Task: estimate the GGA-PBEsol result for CoB in Pnma (-2.25% biaxial strain in the (001) plane, other dimensions held) (remark: doubtful).
Answer: density of states N(E) averaged over approximately EF ± 0.2 eV 0.136 states/eV per atom

Task: estimate the MACE-MPA-0 (machine-learned potential) result for PbBaCs2Cl6 in P4/mmm (external pressure of 4 GPa).
Answer: mean atomic volume 35.6 Å3/atom

Task: estimate the MACE-MPA-0+D3(BJ) (machine-learned potential) result for NbScO4 in P-4m2 (external pressure of 6 GPa).
Answer: mean atomic volume 10.3 Å3/atom

Q: What does PET-OMat-S+D3(BJ) (machine-learned potential) give for PtSn2S6 in P-3m1?
A: The mean atomic volume is 20.7 Å3/atom.

Task: estimate the RPBE+D3 result for In3SrNaP4 in P-43m.
Answer: mean atomic volume 28.1 Å3/atom

Task: estimate the GGA-PBEsol result for MoSi2C3 in P3m1.
Answer: a 3.087 angstrom, length of lattice vector c 16.16 angstrom, crystallographic density Dx 4.684 g/cc, average nearest-neighbor distance ⟨dNN⟩ 1.911 angstrom, minimum first-shell distance around Si 1.865 angstrom and longest Si bond length in the first coordination shell 1.953 angstrom

Q: What does GGA-PBE give for Co5NaO3F5 in Cm (+3% [010] uniaxial strain) (remark: not the ground state)?
A: The longest O bond length in the first coordination shell is 2.066 angstrom and the average Poisson strain is -0.767 %.

Task: estimate the r²SCAN result for Sn7Si in Cm (remark: doubtful).
Answer: density of states N(E) averaged over approximately EF ± 0.2 eV 0.042 states/eV per atom

Experimentally, ZnSiO3 (phase not stated) has a formation enthalpy of -1260 kJ/mol (298 K).
Q: What does SevenNet-0 (machine-learned potential) give for ZnSiO3 in Ibam?
A: The E_form is -2.28 eV atom⁻¹.

Q: What does GFN1-xTB (tight binding) give for MoW3S4Se4 in P3m1 (-1% isotropic strain within the (0001) plane)?
A: The electron effective mass m* is 1.10 m_0.

Task: estimate the PET-OMat-S (machine-learned potential) result for Ga3AlP2Sb2 in Fmm2.
Answer: E_form -0.24 eV atom⁻¹

Q: What does GGA-PBE give for a nanosheet of MoSe2 (biaxially strained in plane by -1%)?
A: The EA is 3.71 eV.

In experiments on CaSi (Cmcm), the formation enthalpy is -99.21 kJ/mol (powder, 298 K, Knudsen effusion mass spectrometry and microbalance).
Task: estimate the PET-MAD-S 1.6 (machine-learned potential) result for CrB-type CaSi in Cmcm.
Answer: E_form -0.61 eV atom⁻¹

Task: estimate the r²SCAN result for Ta2RuN3 in P3.
Answer: density of states N(E) averaged over approximately EF ± 0.4 eV 0.329 states/eV per atom

Q: What does GGA-PBEsol give for Fe3Pt2Ni3 in P4mm (-4.5% uniaxial strain along [110])?
A: The net spin moment is 1.33 μ_B/atom.

Q: What does vdW-DF-cx give for MnS in Cmc21 (+1% uniaxial strain along [001], other dimensions held)?
A: The computed bandgap energy is 1.20 eV.

In experiments on CdS (F-43m), the highest zone-centre phonon is 246 cm⁻¹ (film, 4.1 nm, 100 K, in situ resonant Raman).
Task: estimate the GGA-PBEsol result for hexagonal CdS (+3% uniaxial deformation along [11-20], cell otherwise fixed) (remark: without LO-TO splitting).
Answer: maximum zone-center phonon frequency (no LO-TO splitting) 286 cm-1

Task: estimate the GGA-PBE result for Mg3ZnO4 in Pm-3m (+0.8% biaxial strain in the (001) plane) (remark: without LO-TO splitting).
Answer: maximum zone-center phonon frequency (no LO-TO splitting) 513 cm-1

Task: estimate the MACE-MPA-0 (machine-learned potential) result for Hf2S3Te in Ima2 (remark: without LO-TO splitting).
Answer: maximum zone-center phonon frequency (no LO-TO splitting) 308 cm-1

Task: estimate the GGA-PBEsol result for InAg in P-3m1 (+1% isotropic strain within the (0001) plane) (remark: doubtful: the k-mesh, or the interpolation on it, may be too coarse).
Answer: density of states N(E) averaged over approximately EF ± 0.2 eV 0.361 states/eV per atom and mean Fermi velocity ⟨vF⟩ 9.471 10⁵ m/s

Experiment gives unstrained ZnBa2N2 (I4/mmm) a = 4.152, c = 13.055 Å (diffraction).
Task: estimate the GGA-PBEsol result for ZnBa2N2 in I4/mmm (-3% isotropic strain within the (100) plane).
Answer: length of lattice vector c 12.43 angstrom, crystallographic density Dx 5.815 g/cc, average nearest-neighbor distance ⟨dNN⟩ 2.087 angstrom, longest Ba bond length in the first coordination shell 2.912 angstrom and strain perpendicular to the (100) plane 2.536 %

Task: estimate the GGA-PBE result for Mo2S3Se in P3m1 (remark: doubtful: it includes the strain energy of another functional's geometry).
Answer: E_form -0.85 eV atom⁻¹

Q: What does GGA-PBE give for Cu2GaAlTe4 in I-4?
A: The harmonic mean of the directional hole effective masses is 0.157 m_0.

Q: What does GFN1-xTB (tight binding) give for MoTiSe2S2 in P-6m2 (-2% isotropic strain within the (0001) plane) (remark: doubtful: it relaxed to a cell whose proportions differ from the given one's by over 8%)?
A: The ΔE vs. the undeformed cell is 6.967 meV/atom and the mean in-plane stress σ∥ (positive = tensile) is -3.165 GPa.

Q: What does GGA-PBEsol give for Zn3CdS2Te2 in Cmm2 (P2 ordering)?
A: The computed bandgap energy is 0.67 eV.

Q: What does GGA-PBE give for NbTa2Si6 in C222 (-0.5% isotropic strain within the (001) plane)?
A: The longest Nb bond length in the first coordination shell is 2.824 angstrom and the strain perpendicular to the (001) plane is 0.174 %.

Q: What does PET-MAD-S 1.6 (machine-learned potential) give for TiWCB in R3m?
A: The mean atomic volume is 10.7 Å3/atom.

Q: What does GGA-PBE give for V2IrC2 in Cmcm?
A: The mean atomic volume is 10.2 Å3/atom.

Q: What does HSE06@PBE give for SrCaNF in R3m (-0.5% isotropic strain within the (0001) plane)?
A: The computed bandgap energy is 2.96 eV.

Task: estimate the r²SCAN result for Al3B2As3Bi2 in R3m (external pressure of 4 GPa).
Answer: density of states N(E) averaged over approximately EF ± 0.2 eV 0.089 states/eV per atom

Experimentally, unstrained Nb2O5 (phase not stated) has a band gap of 3.4 eV (approximate).
Task: estimate the HSE06@PBE result for Nb2O5 in P21/m (-2.4% [100] uniaxial strain).
Answer: computed bandgap energy 4.52 eV

When FeLaO3 (orthorhombic perovskite, Pnma) at ambient pressure is measured, the ordered moment is 4.6 μB (for Fe).
Task: estimate the HSE result for cubic perovskite FeLaO3 (external pressure of 2 GPa).
Answer: maximum spin magnetic moment on a single atom 4.258 Bohr magnetons